Crystal; Space group; System; Method; Result; measured
Ti3Pt2AuO; Fd-3m; -; DFT (PBEsol); formation energy from the elements -1.2 eV/atom; -
Ba2Ni2Cu; R-3m; -; r2SCAN meta-GGA; "density ρ 5.29 g cm⁻³; decomposition energy (negative if stable) 5 meV per atom; N(E_F) 0.58 per eV per atom"; -
LaYSn2O7(213) slab; Imma; -; r2SCAN meta-GGA; surface formation energy 1.5 J m⁻²; -
Sr6CaBi2F10(105) slab; I4/mmm; -; r2SCAN meta-GGA; work function φ 2.5 eV; -
Be5ZnAs2Se3; I-4m2; -; r2SCAN+rVV10; calculated minimum vertical gap between the valence and conduction bands 1.85 eV; -
AgMg2InSe4; Cm; -; r2SCAN+rVV10; max. principal κ_L (300 K, BTE, r2SCAN) 1.50 W/(m·K); -
NaSrMgGaSe4; I-4; -; r2SCAN meta-GGA; average volume per atom 26 Å3/atom; -
MgZr(BO3)2; R-3; temperature: 300; r2SCAN meta-GGA; "κ_L along c at 300 K (r2SCAN-BTE) 7.72 W/(m·K); ratio of lattice thermal conductivity to coefficient of linear thermal expansion at 300 K (r2SCAN) 1.41 MW/m"; -
HfWRe2N6; Amm2; temperature: 300; r2SCAN meta-GGA; "τ_4ph⁻¹/τ_tot⁻¹ for heat-carrying modes (r2SCAN-BTE, T = 300 K) 1.6 %; phonon mean free path at 50% cumulative lattice thermal conductivity at 300 K (BTE, r2SCAN) 101.6 nm"; -
Ga2Al3BiSb3As; P1; -; r2SCAN meta-GGA; "density ρ 5.10 g cm⁻³; decomposition energy (negative if stable) 34 meV per atom; cohesive energy 3.18 eV/atom"; -
Li2Ga3AlAs2Te4; P-4m2; -; r2SCAN+rVV10; bulk modulus B 42 GPa; -
Al7O3(PO4)5; C2; -; HSE06 hybrid DFT; calculated bandgap 7.1 eV; -
Th4TiGe4MoN14; P1; -; HSE06 hybrid DFT; "calculated minimum vertical gap between the valence and conduction bands 3.63 eV; bandgap calculated with spin–orbit coupling (SOC) 3.53 eV; density ρ 7.62 g cm⁻³; decomposition energy (negative if stable) 21 meV per atom"; -
NaNbO3 (sodium niobate); R-3c; -; r2SCANh; formation energy from the elements -2.7 eV/atom; NaNbO3 (Pbcm): formation enthalpy = -1315.9 kJ/mol (298 K)
Na2MgBi2; P4/nmm; -; r2SCAN+rVV10; average volume per atom 29 Å3/atom; -
KSc(CN2)2; Pbcn; -; r2SCAN meta-GGA; "density ρ 2.39 g cm⁻³; decomposition energy (negative if stable) -65 meV per atom; cohesive energy 5.75 eV/atom"; -
Cu2MgTiO4; P2/m; -; HSE06, on the structure from r2SCAN+U, of the electrons alone, at long wavelengths; "n_HSE06 2.325; HSE06 birefringence 0.177"; -
rhombohedral perovskite lanthanum aluminate; -; -; Boltzmann equation in the hybrid HSE06; "κ_C/(κ_P + κ_C) at 300 K (phonon BTE, HSE06) 8.18 %; max/min LTC anisotropy at 300 K (DFT-HSE06 + BTE) 1.33; LTC in the most thermally resistive direction at 300 K from the phonon Boltzmann equation at the HSE06 level 8.06 W/(m·K); average fractional linewidth Γ/ω at T = 300 K from the HSE06 phonon BTE 2.17 %; HSE06-BTE ⟨κ_l⟩ at 300 K 8.95 W/(m·K); average lattice thermal conductivity at 300 K for a grain size of 20 nm (HSE06) 6.1 W/(m·K)"; thermal conductivity = 9 W/(m K) (295 K)
TeSe2; P-3; -; HSE06 hybrid DFT; calculated minimum vertical gap between the valence and conduction bands 0.75 eV; -
FeGaRh2O6; R3; -; r2SCAN+U; "max. atomic moment 3.90 μ_B; saturation magnetization 0.00 T; energy of the lowest non-ferromagnetic order relative to the ferromagnetic state -1.6 meV per magnetic atom"; -
CaGdTiTaO7; Imma; -; HSE06 hybrid DFT; calculated minimum vertical gap between the valence and conduction bands 4.57 eV; -
CaF2 (calcium fluoride); P42/mnm; -; r2SCAN meta-GGA; net magnetization 0.0 Bohr magnetons per atom; -
Cu3Hg2Ga3Ge4Te16; P2; -; Boltzmann equation in r2SCAN; "relative coherence contribution to the lattice thermal conductivity at 300 K (BTE, r2SCAN) 7.84 %; anisotropy factor κ_lat(max)/κ_lat(min) at T = 300 K from the BTE with the r2SCAN meta-GGA 2.22; lattice thermal conductivity along the least conductive direction at 300 K (BTE, r2SCAN) 0.67 W/(m·K); r2SCAN Boltzmann-equation mean phonon linewidth relative to frequency at 300 K 2.04 %; r2SCAN BTE lattice thermal conductivity at 300 K, averaged over x, y and z 1.19 W/(m·K)"; -
ZnSiAs2 (zinc silicon arsenide); P-4m2; temperature: 300; Boltzmann equation in PET-MAD, on a structure that the potential relaxed and DFT didn't; "mean phonon thermal conductivity κ_ph at 300 K from the Peierls-Boltzmann equation with a learned interatomic potential 30.96 W/(m·K); lattice thermal conductivity along the most conductive direction at 300 K from the Boltzmann transport equation with a machine-learned potential 32.98 W/(m·K); lowest directional lattice thermal conductivity at 300 K from the Boltzmann transport equation with a machine-learning interatomic potential 26.93 W/(m·K); highest-to-lowest directional ratio of lattice thermal conductivity κ_l at 300 K obtained by solving the BTE with a machine learning potential (MLP) 1.22; mean lattice contribution to the thermal conductivity at 300 K with all elements monoisotopic (Boltzmann equation, machine-learnt potential) 32.51 W/(m·K); fractional contribution of the wave-like channel to κ_ph at T = 300 K from the BTE using a machine-learning potential (MLP) 0.14 %"; ZnSiAs2 (I-42d): thermal conductivity = 14 W/(m K) (300 K)
LaYZnGaGeAsO2; R3m; -; r2SCAN+rVV10; average volume per atom 18 Å3/atom; -
LiTaSe2; R3m; -; r2SCAN+rVV10; formation energy from the elements -1.1 eV/atom; -
Pt4SnS6; R-3m; -; r2SCAN+rVV10; average volume per atom 24 Å3/atom; -
NaLi3Cu2Sn2; P-4m2; -; r2SCAN meta-GGA; "minimum plasma frequency over polarization directions 5.83 eV; plasma frequency anisotropy ω_p,mid/ω_p,max along the principal axes 1; flat-surface solar absorptance 34 %; visible light transmittance of a film 10 nm thick 86 %; plasmonic figure of merit −ε′/ε″ at 633 nm 2.11; reflectance R at λ = 633 nm 68 %"; -
CdZnSe2; P3m1; -; r2SCAN meta-GGA; bulk modulus B 56 GPa; -
LaOs2B2; Fddd; -; r2SCAN meta-GGA; net magnetization 0.0 Bohr magnetons per atom; -
SrTeO3 (strontium tellurite); Pbcn; -; HSE06 hybrid DFT; formation energy from the elements -1.9 eV/atom; -
V5S8; C2/m; -; HSE06 hybrid DFT; calculated bandgap 1.0 eV; -